Computed values

formula  space group  case  functional  result  lab value
orthorhombic WMoRu3Ir3  Amm2, no. 38  -  DFT-PBEsol  bulk resistivity at room temperature 11 uOhm cm  -
zinc-blende InP  F-43m  +3.6% shear strain between [110] and [001]  r²SCAN+SOC  E_strained − E_unstrained 4.781 meV atom⁻¹; shearing stress (τ) 1.653 GPa  -
cubic Ta3Sb  Pm-3n, no. 223  -  DFT-r2SCAN  density ρ 15.08 g/cm^3; average nearest-neighbour interatomic distance 2.713 Å; lattice parameter a 5.270 Å; average Ta-site bond length (14 nearest neighbors) 3.062 Å  a = 5.259 Å (A15)
MnP-type PdSi  -  -3.6% strain applied along the [001] axis  DFT-PBEsol  atomic volume 14 A^3/atom  unstrained PdSi (Pnma): volume = 14.51 Å³/atom (diffraction)
K6B2AsP3  P1  -  revM06  calculated minimum direct band gap 3.748 eV  -
Ag2ZnGeTe2Se2  P1  -  DFT-r2SCAN  lowest optical-branch frequency at the BZ center (negative for an imaginary mode) 25.20 cm^-1  -
trigonal Ta2WSnSe8  P3m1, no. 156  -  vdW-DF-cx  electronic DOS in a window of about ±0.4 eV centered on the Fermi energy 0.469 states/eV per atom  -
hexagonal NaLuO2  P63/mmc, no. 194  at a pressure of 6 GPa  DFT-PBEsol  lowest optical-branch frequency at the BZ center (negative for an imaginary mode) 41.27 cm^-1; average high-frequency dielectric constant 3.771; long-wavelength index of refraction (isotropic average) 1.942; birefringence (ne − no) -0.267  -
monoclinic Hg2MgZn3S6  Cm, no. 8  -  MACE-MPA-0 (machine-learned potential)  atomic volume 23 A^3/atom  -
orthorhombic TiNbWCu  Pmmm, no. 47  -  DFT-HSE06  calculated Eg 0.0 eV  -
rhombohedral ordered PbGe0.5Sn0.5  R-3m, no. 166  -  DFT (LDA)  bulk elastic modulus 42 GPa  -
Au5BiF8  C2/m  -  DFT-HSE06  calculated Eg 1.7 eV  -